[DFT (PBEsol)] Al₂Ga₂GeO₈ [Cm, No. 8], neutral gallium vacancy (4-fold site), 26 atoms per supercell: mean outward shift of the defect site's first shell of neighbours = 0.052 Å, largest shift of a host atom = 0.250 Å
[DFT (PBEsol)] AuCuSn2 [P-6m2]: lattice constant a = 4.231 Å, lattice constant c = 10.51 Å, density = 10.15 g/cm³, mean distance to the nearest neighbour = 2.636 Å, shortest distance between two atoms = 2.433 Å
[vdW-DF-cx] W2MoSi6 [C2/m], neutral Si vacancy (next to 5 Si and 5 W), 27-atom cell: density of states within about 0.4 eV of the Fermi level = 0.354 states/eV per atom
[RPBE] Zr2TiN3 [Immm], O substituting for N (site 1 of 2), 16.7% O: density of states within about 0.4 eV of the Fermi level = 0.396 states/eV per atom
[HSE06 hybrid DFT] Cl₈K₄MnNa₂ [I4/mmm, No. 139]: largest spin moment on one atom = 4.482 μB
[DFT (PBEsol)] Pb3S2Se [I4/mmm], (110) surface, 9.0 Å film: surface energy = 0.30 J/m2
[DFT (PBE)] NaAuO2 [C2/m], (100) surface, 6.0 Å film: surface energy = 0.18 J/m2
[HSE06@PBE] rocksalt BaS(001) slab, film thickness 19.3 Å: theoretical band gap = 2.99 eV; vs experiment: bulk BaS (rock salt, Fm-3m): band gap = 3.8 eV
[DFT (PBEsol)] Ge2STe [Cm], (010) surface, 12.1 Å film: ionization energy = 5.02 eV
[AM05] AgCl₆Cs₂Sc [Fm3̄m, No. 225], neutral chlorine vacancy, 30 atoms per supercell: theoretical widest gap near the Fermi level = 1.703 eV, theoretical gap between filled and empty levels = 0.230 eV
[DFT (PBEsol)] GaInO₃, slab model of the (100) surface, ~13 Å thick, indexed on the ordered crystal's axes: ionization energy = 6.74 eV
[rev-vdW-DF2] α-GeSe, two-dimensional (2D) nanosheet, 3 layers thick: ionization energy = 4.71 eV; vs experiment: GeSe (orthorhombic layered, Pnma): ionisation energy = 5.48 eV (XPS)
[DFT (PBEsol)] In₂O₃(0001) slab [P3₁21, No. 152], film thickness 4.9 Å: ionization energy = 6.75 eV; vs experiment: In2O3 (Ia-3): ionisation energy = 8.15 eV
[DFT (PBEsol)] Ti [P6/mmm], neutral Ti vacancy (14-fold site), 36-atom cell: density of states within about 0.4 eV of the Fermi level = 1.222 states/eV per atom
[r2SCAN meta-GGA] Co₆Ge₆Zr(101̄1) slab [P6/mmm, No. 191], film thickness 7.6 Å: work function = 4.89 eV
[PBE+D3(BJ)] Se2S [P1]: volume = 23.9 Å³/atom
[PET-MAD-S 1.6 (machine-learned potential)] Ga₃Ta₂ [P4/m, No. 83]: volume = 16.0 Å³/atom
[SevenNet-0 (machine-learned potential)] LaO₈Ta₂Y [Cm, No. 8]: highest zone-centre vibration of the computed cell = 805.6 cm⁻¹, energy of mixing from LaTaO4 and YTaO4 in the C2/m structure = 10.37 meV/atom
[vdW-DF-C09] WCrGe2Si2 [Amm2], (010) surface, 9.1 Å film (remark: doubtful): density of states within about 0.2 eV of the Fermi level = 0.781 states/eV per atom
[DFT (PBEsol)] Ba₂Cu₃LuO₆ [P4/mmm, No. 123], neutral native lutetium interstitial, 48 atoms per supercell: density of states within about 0.4 eV of the Fermi level = 0.174 states/eV per atom
[DFT (PBEsol)] TaC, (110) film, about 8 Å thick, with Nb for the outermost Ta: mean distance to the nearest neighbour = 2.139 Å, height between the outermost atoms = 6.289 Å, distance from a replaced site to the nearest atom of the rest of the film = 2.085 Å
[DFT (PBE)] Sn3GeS2Se6, sheet (remark: doubtful): ionization energy = 5.87 eV
[DFT (PBEsol)] ZrWC2 [P-6m2], Hf substituting for Zr, 25% Hf: density of states within about 0.4 eV of the Fermi level = 0.577 states/eV per atom
[DFT (PBE)] ZrNiSi2 [Pmn21], (100) surface, 3.9 Å film (remark: doubtful): density of states within about 0.2 eV of the Fermi level = 0.446 states/eV per atom